{"formula": "Mg6Sc2N", "sg": "P-31m, #162", "xc": "DFT (r2SCAN)", "volume per atom [Å³ per atom]": 20.5}
{"formula": "Rb2Sn2O3", "sg": "Pmmn", "xc": "DFT (r2SCAN)", "K0 [GPa]": 25}
{"formula": "Li4Bi3", "sg": "I4/mmm", "xc": "r2SCAN, from the optical spectrum", "free-carrier plasma frequency ωp [eV]": 5.28}
{"formula": "V5SiC2", "sg": "I4/mcm, #140", "xc": "r2SCAN with the coupling to phonons", "Sommerfeld coefficient γ (r2SCAN, SOC-corrected where applicable) [mJ/(mol K²)]": 9.59}
{"formula": "orthorhombic YF3(101) surface", "sg": "Pnma, #62", "xc": "DFT (r2SCAN)", "γ_surf [J/m2]": 0.65}
{"formula": "GaP", "sg": "P42/mnm", "case": "temperature: 300, bands: hse06, carriers: holes, doping: 19", "observed": "GaP (sphalerite): band gap 2.3 eV", "xc": "derived from HSE06 and from r2SCAN's bands fitted to HSE06's (with spin-orbit coupling)", "calculated band-gap energy (incl. SOC) [eV]": 1.83}
{"formula": "MgAs4", "sg": "P4_12_12, #92", "xc": "hybrid DFT (HSE06)", "calculated minimum direct band gap [eV]": 1.50}
{"formula": "Pd5MgTe2", "sg": "I4/mmm, #139", "xc": "DFT (PBEsol)", "electrical resistivity of a square nanowire 8 nm wide at 300 K [μΩ-cm]": 48.9}
{"formula": "ZnCd2HgSe4", "sg": "I-4, #82", "case": "temperature: 300", "xc": "r2SCAN+rVV10", "maximum directional lattice thermal conductivity at 300 K from the Boltzmann transport equation with r2SCAN [W/(m·K)]": 1.44, "isotropic average of the lattice thermal conductivity tensor at 300 K without isotopic disorder (phonon Boltzmann equation, r2SCAN meta-GGA) [W/(m·K)]": 1.33, "relative weight of four-phonon processes in the scattering of heat-conducting phonons at 300 K from r2SCAN with van der Waals interactions [%]": 31, "MFP below which phonons contribute 50% of κ_lat at 300 K (r²SCAN, BTE) [nm]": 31.4, "κL along a at 300 K (BTE, r2SCAN) [W/(m·K)]": 1.44, "b-axis lattice thermal conductivity at 300 K from the Boltzmann transport equation with r2SCAN [W/(m·K)]": 1.44}
{"formula": "Bi4Au2O9", "sg": "P-421c", "case": "(001) surface", "xc": "DFT (r2SCAN)", "valence band maximum below the vacuum level [eV]": 4.86}
{"formula": "ZrMoGeC", "sg": "P-6m2", "xc": "DFT (PBEsol)", "E_form [eV atom⁻¹]": -0.56}
{"formula": "Hf2CN", "sg": "P6_3/mmc, #194", "xc": "DFT (r2SCAN)", "volume per atom [Å³ per atom]": 12.0}
{"formula": "PoTe4At5", "sg": "I4/mmm", "xc": "DFT (r2SCAN)", "net magnetization [μ_B/atom]": 0.00}
{"formula": "MoTiC2", "sg": "P6_3/mmc, #194", "xc": "DFT (r2SCAN)", "K0 [GPa]": 317}
{"formula": "YOF", "sg": "P2_1/m, #11", "case": "temperature: 300", "xc": "Boltzmann equation in r2SCAN", "average κL (r2SCAN, 300 K) [W/(m·K)]": 11.2, "worst-direction phonon thermal conductivity kph at 300 K (Boltzmann transport, r2SCAN) [W/(m·K)]": 8.71, "highest-to-lowest directional ratio of lattice thermal conductivity κl at 300 K obtained by solving the BTE with r2SCAN force constants": 1.52, "average phonon broadening relative to mode frequency at 300 K from the BTE with the r2SCAN functional [%]": 2.00, "wave-like tunneling fraction of the lattice thermal conductivity at 300 K from the Boltzmann transport equation with r2SCAN [%]": 2.00}
{"formula": "SrCuF4", "sg": "I4/mcm", "xc": "r2SCAN+U", "mass density [g/cc]": 4.45, "energy relative to competing phases [meV per atom]": -9}
{"formula": "LiAgSe", "sg": "R-3m", "xc": "r2SCAN+D4", "volume per atom [Å³ per atom]": 20.2}
{"formula": "Mo2CaO4", "sg": "Pnma, #62", "xc": "r2SCAN+U", "K0 [GPa]": 167}
{"formula": "Al4Si3O12", "sg": "I4122", "xc": "DFT (r2SCAN)", "E_form [eV atom⁻¹]": -3.08}
{"formula": "AlVO4H2", "sg": "C2/m, #12", "xc": "r2SCAN+rVV10", "mass density [g/cc]": 3.53, "energy relative to competing phases [meV per atom]": 31, "crystal binding energy relative to isolated atoms [eV atom⁻¹]": 5.40}
{"formula": "Ba2Mn2TiSi2O13P", "sg": "P-1, #2", "xc": "r2SCAN+U", "remark": "the magnetic order is undecided", "net magnetization [μ_B/atom]": 0.43}
{"formula": "Pt2Si(331) surface", "sg": "Fm-3m, #225", "observed": "Pt2Si (I4/mmm): work function 5.17 eV (photoemission in ultrahigh vacuum)", "xc": "DFT (r2SCAN)", "electron work function [eV]": 5.15}
{"formula": "K3Mo2O7Br", "sg": "P63/mmc", "xc": "r2SCAN+rVV10", "volume per atom [Å³ per atom]": 19.5}
{"formula": "Sr2GeI2", "sg": "C2/m", "xc": "DFT (r2SCAN)", "calculated band-gap energy [eV]": 0.23}